compound, symmetry, case, theory, remark, result, experimental value
Cu2SnTe3, Imm2, +3% equibiaxial strain in (010), PET-OMAD-S (machine-learned potential), -, energy relative to the unstrained structure 13.40 meV atom⁻¹; half-trace of the in-plane stress tensor (compression negative) 2.471 GPa, -
NbRuV, Cm, -, r2SCAN, -, cell volume per atom 14.9 Å^3/atom, -
ordered Ba0.5Ca0.5InAlTe4, P422, -1% equibiaxial strain in (001), PBEsol, -, energy relative to the unstrained structure 1.130 meV atom⁻¹; half-trace of the in-plane stress tensor (compression negative) -0.546 GPa, -
AlCoRhNi, Pmmm, -, LDA, doubtful: it includes the strain energy of another functional's geometry, formation enthalpy -0.36 eV/atom, -
RhNi2Mg3, P4/mmm, -, PBEsol, -, calculated bandgap 0.00 eV, -
Zr3Sb2, R-3m, -, HSE06, -, density of states within about 0.2 eV of the Fermi energy 0.685 states/eV per atom, -
Pb2SSnTe2, P3m1, under an applied pressure of 6 GPa, HLE16, -, calculated lowest direct bandgap 0.884 eV, -
NbC, Pm-3m, -, optB88-vdW, -, cell volume per atom 14.0 Å^3/atom, NbC (Fm-3m): volume = 11.16 Å³/atom (diffraction)
PbMgSeTe, R3m, -, LDA, doubtful: the gap is so narrow that the bands may be inverted, directionally averaged hole effective mass (harmonic mean) 0.265 m_0, -
silver(I) sulfide, Cmcm, -, r2SCAN, -, unit-cell parameter b 6.987 Å; c 7.395 Å; calculated density 6.713 g cm⁻³; nearest-neighbor distance averaged over all atoms 2.443 Å, "Ag2S (acanthite, P21/c): density = 7.2 g/cm³ (printed as specific gravity)"
CdCl6CsTl, P312, -, optB88-vdW, -, calculated bandgap 2.40 eV, -
dinickel phosphide, Fm-3m, -, OFR2, -, density of states within about 0.2 eV of the Fermi energy 0.820 states/eV per atom; average band velocity magnitude at EF 4.456 10⁵ m/s, -
Nb7Au, P4/mmm, -, HSE06, -, density of states within about 0.2 eV of the Fermi energy 0.614 states/eV per atom, -
MgSc2Pt2, Immm, -, r2SCAN, -, a-axis lattice constant 4.342 Å; unit-cell parameter b 5.652 Å; c 7.667 Å; calculated density 8.901 g cm⁻³; nearest-neighbor distance averaged over all atoms 2.683 Å, -
Mo4Nb3, R-3m, -, HSE06, -, density of states within about 0.2 eV of the Fermi energy 0.409 states/eV per atom, -
ordered Na0.5Li0.5GaTe2, I-4, -, HSE06, -, calculated lowest direct bandgap 2.441 eV, -